Simulation summary

compound & space group & system & theory & remark & result & experimental value \\
\hline
mercury zinc telluride HgZnTe₂ & P3m1 & - & r²SCAN & - & formation energy -0.35 eV atom⁻¹ & - \\
cesium tantalum niobium oxide Cs₂TaNbO₆ & Imm2 & - & MS0 & - & hole effective mass mh* harmonically averaged over directions 4.576 mₑ & - \\
barium silver sulfide BaAg₂S₂ & I4/mmm & - & HSE & - & theoretical band-gap energy 1.96 eV & - \\
cesium potassium sodium antimonide CsKNaSb & P3̄m1 & - & r²SCAN & - & electron band mass 0.18 mₑ & - \\
In₂Al₂PSb₃ & Pmm2 & - & r2SCAN+SOC & - & theoretical band-gap energy 0.57 eV & - \\
BaZrN2O8 & P-3m1 & - & r²SCAN & doubtful & hole effective mass mh* harmonically averaged over directions 2.610 mₑ & - \\
sodium gold sulfide NaAuS₂ & C2/m & - & GGA-PBEsol & - & θD from elastic constants 189.1 K & - \\
HoCo3B2 & P6/mmm & +3% uniaxial strain along [11-20], other dimensions held & GGA-PBEsol & - & theoretical band-gap energy 0.00 eV & - \\
vanadium tungsten carbide V₂W₂C₃ & Imm2 & - & LDA & - & average DOS within approximately ±0.2 eV of the Fermi level 0.571 states/eV per atom & - \\
cadmium aluminum fluoride CdAlF₆ & R3̄m & keeping the CdTlF₆ lattice & vdW-DF2 & - & theoretical band-gap energy 0.00 eV & - \\
scheelite calcium tungsten oxide & - & - & r²SCAN & - & bulk modulus K 85 GPa & bulk modulus = 78 GPa \\
Nb4S3Se5 & P3m1 & - & SCAN+rVV10 & - & average DOS within approximately ±0.4 eV of the Fermi level 0.698 states/eV per atom & - \\
V₄SnN₂O & P6̄m2 & keeping the Ti₄SnN₂O lattice & PBEsol+DMFT & - & theoretical band-gap energy 0.00 eV & - \\
potassium calcium zirconium sulfide K₂CaZrS₄ & P2/m & - & evGW0@r2SCAN & - & theoretical band-gap energy 2.97 eV & - \\
K₂H₂S & C2/c & - & r2SCAN+SOC & doubtful & hole effective mass mh* harmonically averaged over directions 3.534 mₑ & - \\
PdNiF6 & R-3 & +1.5% shear strain between [0001] and [11-20] & HSE & - & average distance from each atom to its closest neighbor 1.915 Å; d_min(Pd–first shell) 1.903 Å; first-shell Pd bond distance (max.) 1.907 Å & - \\
CdGa₂S₃Se & P1 & - & r²SCAN & - & hole effective mass mh* harmonically averaged over directions 0.556 mₑ & - \\
BaAg₂SeTe & P3m1 & - & PET-OMAD-S (machine-learned potential) & - & formation energy -0.78 eV atom⁻¹ & - \\
Ag-Li compound Ag₅Li & Pmmm & - & GAM & doubtful: it relaxed to a cell whose proportions differ from the given one's by over 8% & mean atomic volume 19.1 Å3/atom & - \\
Sc-Cu-Al-In compound Sc₆Cu₄AlIn & I4/mmm & - & HISS & - & mean atomic volume 18.6 Å3/atom & - \\
Sr₄TeSe₃ & P4/mmm & - & DSH & - & theoretical band-gap energy 3.40 eV & - \\
Pt3S2Se2Te2 & P3m1 & - & rVV10 & - & average DOS within approximately ±0.2 eV of the Fermi level 0.417 states/eV per atom; G_VRH 29.20 GPa; aggregate Young's modulus Y (VRH) 74.54 GPa; elastic constant C11 149.3 GPa; elastic constant C12 54.43 GPa; elastic constant C13 37.59 GPa & - \\
HfZr₃C₂As₂ & P3m1 & - & HSE & doubtful: it includes the strain energy of another functional's geometry & formation energy -1.15 eV atom⁻¹ & - \\
Ge2Sn4Se5Te & P3m1 & - & LDA & doubtful: the k-points may have missed a band edge, or a crossing of bands & theoretical band-gap energy 0.46 eV & - \\
BVO & C2/m & - & GGA-PBEsol & without LO-TO splitting & highest phonon wavenumber at q = 0 (without LO–TO splitting) 897 cm-1 & BiVO4 (C2/c): highest zone-centre phonon = 831 cm⁻¹ (295 K, Raman scattering) \\
hafnium zirconium tungsten nitride HfZr₄WN₆ & P3m1 & - & GGA-PBEsol & - & average DOS within approximately ±0.4 eV of the Fermi level 0.352 states/eV per atom; G_VRH 152.5 GPa; aggregate Young's modulus Y (VRH) 387.4 GPa; elastic constant C11 508.3 GPa; elastic constant C12 169.9 GPa; elastic constant C13 163.8 GPa & - \\
cadmium platinum oxide CdPt₃O₆ & Cmmm & - & GGA-PBEsol & - & bulk modulus K 219 GPa & - \\
dizirconium silicide & I4/mcm & keeping the Zr₂Ge lattice & r²SCAN & - & average DOS within approximately ±0.2 eV of the Fermi level 0.475 states/eV per atom & - \\
LaCu2Si3 & P6/mmm & - & HSEsol & - & mean atomic volume 15.8 Å3/atom & - \\
Rb₄Se₃S & P3m1 & - & GGA-PBEsol & without LO-TO splitting & highest phonon wavenumber at q = 0 (without LO–TO splitting) 359 cm-1 & - \\
Tl2HSBr & P21/m & +2% uniaxial strain along [100] & RS-DDH & - & theoretical band-gap energy 2.72 eV & - \\
Sn₅Ge₄Si & R3m & - & PBEsol+D3(BJ) & - & formation energy 0.11 eV atom⁻¹ & - \\